r2SCAN+D4 predicts that chalcopyrite AgGaSe2 (I-42d) has a rigidity modulus μ of the isotropic aggregate of 16.1 GPa, an E (polycrystalline average) of 44.4 GPa, an isotropic Poisson's ratio of 0.376, a C11 of 78.7 GPa, a C12 of 52.1 GPa and a C13 of 52.2 GPa. Experimentally, AgGaSe2 (I-42d) has a C11 of 80.1 GPa (inelastic neutron scattering), a C12 of 51.6 GPa (inelastic neutron scattering) and a C13 of 52.6 GPa (inelastic neutron scattering). revPBE gives scheelite-type BaWO4 (I41/a) a rigidity modulus μ of the isotropic aggregate of 20.7 GPa, an E (polycrystalline average) of 54.2 GPa, an isotropic Poisson's ratio of 0.310, a C11 of 78.2 GPa, a C12 of 37.5 GPa and a C13 of 33.0 GPa.